First-principles data

r²SCAN gives Mg<sub>2</sub>(PO<sub>4</sub>)Cl (space group Pna2<sub>1</sub>) a refractive indices for light polarised (along a) of 1.618, a refractive indices for light polarised (along b) of 1.632 and a refractive indices for light polarised (along c) of 1.622.
r2SCAN and r2SCAN+rVV10 gives ordered Sn<sub>0.5</sub>Si<sub>0.5</sub>Se<sub>2</sub> (space group P-42c) a refractive indices for light polarised (across c) of 2.618 and a refractive indices for light polarised (along c) of 2.653.
r²SCAN predicts that Mg<sub>2</sub>AsPO<sub>7</sub> (space group Cm) has a refractive indices for light polarised (along b) of 1.657, a refractive indices for light polarised (at θ = 9° from z and φ = 0° from x) of 1.664 and a refractive indices for light polarised (at θ = 81° from z and φ = 180° from x) of 1.701.
Experimentally, CdSe0.5S0.5 (alloy, P63mc) has a refractive index of 2.35 (film, transmission). r²SCAN gives ordered CdSe<sub>0.5</sub>S<sub>0.5</sub> (space group I-42d) a refractive indices for light polarised (across c) of 2.446 and a refractive indices for light polarised (along c) of 2.451.
r2SCAN and r2SCAN+rVV10 gives ordered ZnTe<sub>0.5</sub>Se<sub>0.5</sub> (space group Cm) a refractive indices for light polarised (at θ = 4° from z and φ = 0° from x) of 2.678, a refractive indices for light polarised (along b) of 2.684 and a refractive indices for light polarised (at θ = 86° from z and φ = 180° from x) of 2.685.
r2SCAN and r2SCAN+rVV10 gives Mg<sub>2</sub>Cd<sub>2</sub>Te<sub>3</sub>Se (space group C2) a refractive indices for light polarised (at θ = 42° from z and φ = 180° from x) of 2.417, a refractive indices for light polarised (along b) of 2.418 and a refractive indices for light polarised (at θ = 48° from z and φ = 0° from x) of 2.421.
r²SCAN predicts that C3H8ON2 (space group Fdd2) has a refractive indices for light polarised (along a) of 1.553, a refractive indices for light polarised (along b) of 1.491 and a refractive indices for light polarised (along c) of 1.557.
r²SCAN predicts that beryllium sulfide (space group P6<sub>3</sub>mc) has a refractive indices for light polarised (across c) of 2.223 and a refractive indices for light polarised (along c) of 2.225.